Computed values

CS2Sc4Se (P-1), (001) biaxial strain, ε = +2.4% by DFT-HSE06 => computed band gap 0.00 eV
AgNi3Sn3 (Cm) by DFT-HSE06 => computed band gap 0.00 eV
AsCaPd (P-6m2) by sX-LDA => computed band gap 0.00 eV
BaLaMgO6Ta (F-43m) by BEEF-vdW => computed band gap 2.70 eV
ordered Cd0.5Zn0.5PbO2 (Imm2), at a pressure of 5 GPa by HSEsol => computed band gap 2.04 eV
ordered Cu2SnTe2.5S0.5 (Cm) by DFT-HSE06 => computed band gap 0.00 eV
CFN (I4mm), at 4 GPa by HISS => computed band gap 8.62 eV
C7H3F2N (P21/m), at a pressure of 3 GPa by GW (G₀W₀@PBE) => computed band gap 5.37 eV
Nb3Se (Pm-3n), using the Nb3Te cell parameters by MS-B86bl => computed band gap 0.00 eV
SiGe (P-6m2) by GFN1-xTB (tight binding) (remark: doubtful: the gap is so narrow that the bands may be crossed or inverted) => computed band gap 0.14 eV; vs measured: Si0.5Ge0.5 (alloy, amorphous): optical gap 1.45 eV (film, hydrogenated a-Si,Ge:H, about 50 at.% Ge, glow discharge, Tauc plot)
AuC2GeMo4 (P-6m2), -2.4% strain along the [11-20] axis, no transverse cell relaxation by r²SCAN+SOC => computed band gap 0.00 eV
Nb2MnIr2NiAl2 (P-4m2) by DFT-PBEsol => computed band gap 0.00 eV
K2H2Te (C2/c) by sX-LDA => computed band gap 3.51 eV
Ba2PbS3 (P-3m1) by DFT-r2SCAN => computed band gap 2.42 eV
LaScWO6 (P312) by DD-RSH-CAM => computed band gap 5.89 eV
Al3Cu12Ti (Fmm2) by optPBE-vdW => computed band gap 0.00 eV
Br2ClTi (Amm2) by HSE06+D3 => computed band gap 1.71 eV
Au2U (Cmmm), (001) biaxial strain, ε = +2% by DFT-HSE06 => computed band gap 0.00 eV
ScBiSe3 (P-1) by DFT-HSE06 => computed band gap 1.93 eV
NbW (Cmmm) by DFT-HSE06 => computed band gap 0.00 eV
SnZrSe2Te2 (Cm), -3.6% biaxial strain in the (100) plane by rev-vdW-DF2 => computed band gap 0.00 eV
Ti3SnO (Pm-3m) by optB88-vdW => computed band gap 0.00 eV
S (P21/c), (010) biaxial strain, ε = +1% by GW (G₀W₀@PBEsol) => computed band gap 3.51 eV; vs measured: unstrained S (Fddd): band gap 2.6 eV (300 K)
Se2Si (C2/c) by DFT (LDA) => computed band gap 0.73 eV; vs measured: Se2Si (phase not stated): band gap 2.4 eV
CuInSSe (P-4) by SCAN+rVV10 (remark: doubtful: the gap is so narrow that the bands may be crossed or inverted) => computed band gap 0.14 eV; vs measured: CuInSSe (alloy, I-42d): band gap 1.2 eV
Ca3O7Re2 (I4/mmm) by DFT-HSE06 => computed band gap 0.00 eV
Ag4Mg2Sr (I4/mmm) by DFT-HSE06 => computed band gap 0.00 eV
Cl4Cs2O2U (C2/m), (001)-plane biaxial strain: +2.25%, cell clamped out of plane by DFT-HSE06 => computed band gap 4.21 eV
MnZn7 (R-3m) by PBEsol+DMFT => computed band gap 0.00 eV
Ru5Ta4 (I4/mmm) by MS-PBEl => computed band gap 0.00 eV
ordered In0.875Ga0.125Se0.5S0.5 (P3m1), (0001) biaxial strain, ε = +1.5% by GW (G₀W₀@r²SCAN) => computed band gap 1.28 eV
RbNa5As2 (Immm), +1% biaxial strain in the (010) plane by DFT-HSE06 => computed band gap 0.36 eV